Calculated properties

Sn substituting for Se in 1T-TiSe2 [P-3m1] (1 in 18) was studied in HSE06 hybrid DFT, where its density of states within about 0.4 eV of the Fermi level equals 0.314 states/eV per atom.
Within r2SCAN+rVV10, KMnF2Cl2 [C2/m] (remark: not the ground state) is found to have a largest spin moment on one atom of 3.353 μB.
montroydite (mercuric oxide) was studied in HSE06+D3(BJ), where its computed widest gap near the Fermi level equals 2.450 eV and its computed gap between filled and empty levels equals 2.450 eV. When it is measured, the band gap is 2.2 eV (at an unstated temperature).
Within DFT (PBEsol), TlCuTiSe3 [P2_1/m] is found to have a volume of 22.0 Å³ per atom.
The (311) face of beta1-trinickel silicide (7.3 Å film) was studied in DFT-LDA, where its density of states within about 0.2 eV of the Fermi level equals 0.922 states/eV per atom.
Within r2SCAN+SOC, the (110) face of CaMgAgGa [F-43m] (4.9 Å film) is found to have a density of states within about 0.2 eV of the Fermi level of 0.422 states/eV per atom.
The (10-10) face of Y3Sb2S [P-3m1] (10.8 Å film) was studied in r2SCAN meta-GGA, where its density of states within about 0.2 eV of the Fermi level equals 0.580 states/eV per atom.
Pb substituting for Ga (Pb_Ga) (8-fold site) in Zr5Ga4 [P6_3/mcm] (1 in 16) was studied in r2SCAN meta-GGA, where its substitution energy equals 1.64 eV.
Within r2SCAN meta-GGA, the (001) face of inverse perovskite Sr3GeO [Pnma] (7.1 Å film) (remark: doubtful: the cell's symmetry or starting geometry may have kept it from a lower structure) is found to have a surface energy of 0.60 J/m².
Within r2SCAN meta-GGA, MnP-type nickel germanide is found to have a volume of 13.3 Å³ per atom. Experimentally, it has a volume of 13.40 Å³/atom (diffraction).
sodium hydrosulfide [Pmc2_1] was studied in evGW0@r2SCAN, where its median energy of the optical transitions equals 10.55 eV.
A neutral N interstitial in NpAl2 [Fd-3m] (24-atom cell, Np-rich) was studied in r2SCAN meta-GGA (remark: doubtful: it includes the strain energy of another functional's geometry), where its defect formation energy equals -0.20 eV.